DFT results

Within an independent-particle absorption spectrum (r²SCAN+D4, shifted to HSE06's gap), SbSCl in No. 11 is found to have an IPA optical dielectric constant of 5.77, a long-wavelength birefringence in the independent-particle approximation of 0.229, a zero-frequency IPA refractive index n(0) of 2.40 and a computed optical absorption edge minus bandgap of 0.23 eV. Cu2BeF6 in No. 14 was studied in r²SCAN+rVV10, where its computed band gap equals 1.0 eV. Bi3SI3 in No. 11 was studied in hybrid DFT (HSE06), where its computed band gap equals 1.3 eV. Within PBEsol, at 300 K with vibrations, GdRh3B2 in No. 191 is found to have an atomic volume at room temperature with phonon contributions (PBEsol) of 13.07 Å^3/atom. In the lab, it shows a volume of 13.11 Å³/atom (diffraction). AgIn2S3Br in No. 44 was studied in DFT (r2SCAN), where its enthalpy of formation equals -0.7 eV atom⁻¹. WOI3 in No. 71 was studied in r²SCAN+rVV10 (remark: without LO-TO splitting), where its highest optical phonon frequency at Γ equals 512 cm^-1. ThHg2 in No. 191 was studied in DFT (r2SCAN), where its enthalpy of formation equals -0.3 eV atom⁻¹. Within DFT-PBEsol, CaRh2P2 in No. 139 (compare: structure) is found to have a volume calculated with the PBEsol functional of 15.28 Å^3/atom and a PBEsol formation enthalpy ΔH_f at 0 K of -1.046 eV atom⁻¹. Within r²SCAN+rVV10, SrO in P63/mmc is found to have an atomic volume of 17 Å^3/atom. In experiments on SrO (Fm-3m), the volume is 17.18 Å³/atom (diffraction). Lu2(BO3)F3 in No. 155 was studied in hybrid DFT (HSE06), where its static relative permittivity equals 9. Within DFT (r2SCAN), Na5TaO5 in C2/c is found to have an electronic part of the relative permittivity (ε_el) of 2.76, a min. optical phonon freq. (Γ point) of 82 cm^-1 and a highest optical phonon frequency for q → 0 including the nonanalytic term of 765 cm^-1. SrMg2As2 in No. 164 was studied in r²SCAN+rVV10, where its enthalpy of formation equals -1.2 eV atom⁻¹. LiNi2MnO4 in No. 65 was studied in a learned potential, quasi-harmonic to first order, on a structure that the potential relaxed and DFT didn't, where its thermal expansion coefficient along the c axis at room temperature from a machine-learned potential equals 9.7 ×10⁻⁶ K⁻¹. AsSeI in No. 14 was studied in DD-r²SCANH with spin-orbit coupling, where its computed band gap equals 2.1 eV. Within r²SCAN+rVV10, CsTh2Se6 in No. 71 is found to have an enthalpy of formation of -1.7 eV atom⁻¹. Within the Bethe-Salpeter equation (on r²SCAN's bands), S3O8 in No. 1 is found to have a total oscillator strength of the lowest bright exciton of 0.11 per nm³, a singlet–triplet exchange splitting of the lowest exciton of 1229.0 meV, a first bright exciton's oscillator strength in its most strongly absorbed polarisation of 0.3 per nm³, a S_1 exciton binding energy (BSE) of 4.001 eV and a splitting between the lowest singlet and the lowest bright exciton of 0.000 meV. Pb4SeBr6 in No. 8 was studied in DFT (r2SCAN), where its pressure coefficient of the mean refractive index equals 69.64 10⁻³ per GPa, its max. stress optical coefficient (SOC) equals 168.32 per TPa, its highest AO figure of merit for longitudinal acoustic waves equals 487.54 10⁻¹⁵ s³/kg and its max. Brillouin FOM (n⁷p²/ρv) equals 1617.5 10⁻⁹ m² s/kg. CsGaTeSe in C2/m was studied in r²SCAN+rVV10, where its density equals 4.59 g/cc, its energy relative to competing phases equals 31 meV atom⁻¹ and its E_coh equals 3.26 eV atom⁻¹. AuZnGe in No. 216 was studied in isotropic Eliashberg theory in PBEsol, where its superconducting transition temperature from isotropic Eliashberg theory equals 1.0 K. NaTa(BO3)2 in No. 147 was studied in hybrid DFT (HSE06), where its static relative permittivity equals 8. PdPtAs4 in No. 14 was studied in r²SCAN+rVV10, where its ω_p (maximum over directions) equals 0.95 eV. Within r²SCAN+rVV10, NaAlSiO4 in No. 1 is found to have an atomic volume of 14 Å^3/atom. Experiment gives NaAlSiO4 (P32) a volume of 13.44 Å³/atom (300 K, diffraction). Within DFT (r2SCAN), MgAuAs in P4/nmm is found to have an enthalpy of formation of -0.3 eV atom⁻¹. Within DFT (r2SCAN), Mg2Pd5ZnB2 in No. 127 is found to have a density of 8.27 g/cc, an energy relative to competing phases of 78 meV atom⁻¹, an E_coh of 4.24 eV atom⁻¹ and a DOS(E_F) of 0.42 per eV per atom.